Computed values

K2MgSnO4 (I-4, #82)
functional: r2SCAN
cell volume per atom: 16.8 A^3/atom

cupric molybdate-III
functional: r2SCAN
cell volume per atom: 11.1 A^3/atom
measured: volume 11.13 Å³/atom (diffraction)

MoPt2 (Cmcm, #63)
functional: r2SCAN
cell volume per atom: 15.1 A^3/atom
measured: MoPt2 (Immm): volume 14.77 Å³/atom (diffraction)

BaPdCuAl (R3m, #160)
functional: r2SCAN
cell volume per atom: 23.6 A^3/atom

Sr2Al7Ge (P4mm, #99)
functional: r2SCAN
cell volume per atom: 22.0 A^3/atom

K3SmTm2S6 (C2/m, #12)
functional: r2SCAN+rVV10
cell volume per atom: 25.3 A^3/atom

CsPb3Cu4Cl12 (R32, #155)
functional: r2SCAN+U+rVV10
cell volume per atom: 30.8 A^3/atom

Ca2Ni3Si2 (Pmma)
functional: r2SCAN
cell volume per atom: 17.2 A^3/atom

LaCu4 (I4/mmm, #139)
functional: r2SCAN
cell volume per atom: 17.0 A^3/atom
measured: LaCu4 (I-4m2): volume 16.92 Å³/atom (diffraction)

Y2Co2SnC (Immm)
functional: r2SCAN
cell volume per atom: 18.1 A^3/atom

Li2NpTiS4 (P2/m, #10)
functional: r2SCAN
cell volume per atom: 18.8 A^3/atom

Ti5VRh4 (P4/mmm, #123)
functional: r2SCAN
cell volume per atom: 14.8 A^3/atom

Ca2MgGeN (P4/mmm, #123)
functional: r2SCAN
cell volume per atom: 19.8 A^3/atom

CuAl2Se4 (I-42m, #121)
functional: r2SCAN
cell volume per atom: 23.4 A^3/atom

Y2Cu3Zn5 (P-4m2, #115)
functional: r2SCAN
cell volume per atom: 16.9 A^3/atom

Ba2TbTaO6 (Fm-3m)
functional: r2SCAN
cell volume per atom: 15.3 A^3/atom